Calculated properties

* tetragonal Hf1 N1 Ta2 (P4/nmm): r2SCAN ΔH$_{f}$ -0.91 eV atom⁻¹
* orthorhombic Fe3 Mn5 (Cmmm): r2SCAN ΔH$_{f}$ 0.07 eV atom⁻¹
* hexagonal Ge1 Mo2 Ni3 (P6$_{3}$/mmc): r2SCAN ΔH$_{f}$ -0.18 eV atom⁻¹
* triclinic Ag4 Au7 Pd1 (P$\bar{1}$): r2SCAN ΔH$_{f}$ -0.09 eV atom⁻¹
* orthorhombic Sb$_{2}$Se$_{3}$ (Pnma): r2SCAN+rVV10 ΔH$_{f}$ -0.29 eV atom⁻¹ [observed: formation enthalpy -127.7 kJ/mol (298 K)]
* orthorhombic Cu3 La2 Ni1 (Pmm2): r2SCAN ΔH$_{f}$ -0.21 eV atom⁻¹
* tetragonal Cd2 Ge1 P4 Si1 (I$\bar{4}$): r2SCAN ΔH$_{f}$ -0.23 eV atom⁻¹
* monoclinic Mn1 O6 Re1 Sr2 (C2/m): r2SCAN+U ΔH$_{f}$ -2.58 eV atom⁻¹
* anti-Ruddlesden-Popper Ca$_{4}$Sb$_{2}$O: r2SCAN ΔH$_{f}$ -1.86 eV atom⁻¹
* CaRh5P3 (Cmcm): r2SCAN ΔH$_{f}$ -0.84 eV atom⁻¹
* orthorhombic S3 Sc4 Si1 (Cmmm), non-spin-polarized: r2SCAN ΔH$_{f}$ -1.80 eV atom⁻¹
* triclinic K$_{3}$NS$_{2}$O$_{6}$·H$_{2}$O (P$\bar{1}$): r2SCAN ΔH$_{f}$ -1.56 eV atom⁻¹
* orthorhombic Pt2 Ta1 (Cmcm): r2SCAN ΔH$_{f}$ -0.82 eV atom⁻¹
* rock salt LaS (Fm$\bar{3}$m): r2SCAN ΔH$_{f}$ -2.44 eV atom⁻¹ [observed: formation enthalpy -455 kJ/mol (298 K, thermochemical tables)]
* rhombohedral Cu1 Gd1 O2 (R$\bar{3}$m): r2SCAN+U ΔH$_{f}$ -2.58 eV atom⁻¹
* Ba2(O2)F2 (C2/m): r2SCAN ΔH$_{f}$ -3.12 eV atom⁻¹
* alpha-BaZr(PO$_{4}$)$_{2}$ (C2/m): r2SCAN+rVV10 ΔH$_{f}$ -3.12 eV atom⁻¹
* rhombohedral Mn1 Se6 Ti3 (R$\bar{3}$): r2SCAN+rVV10 ΔH$_{f}$ -1.28 eV atom⁻¹
* tetragonal Cu2 Mg1 Sn1 Te4 (I$\bar{4}$): r2SCAN+rVV10 ΔH$_{f}$ -0.35 eV atom⁻¹
* tetragonal Ge1 Sc4 Se3 (I4/mmm): r2SCAN+rVV10 ΔH$_{f}$ -1.69 eV atom⁻¹
* orthorhombic La3 N2 Sb1 (Pmmn): r2SCAN+rVV10 ΔH$_{f}$ -1.58 eV atom⁻¹
* hexagonal Dy1 Fe6 Ga1 Ge5 (P$\bar{6}$m2): r2SCAN ΔH$_{f}$ -0.23 eV atom⁻¹
* rhombohedral B1 P1 Si2 (R3m): r2SCAN ΔH$_{f}$ 0.04 eV atom⁻¹
* tetragonal O12 Sn1 V6 (I4/m): r2SCAN+U ΔH$_{f}$ -2.34 eV atom⁻¹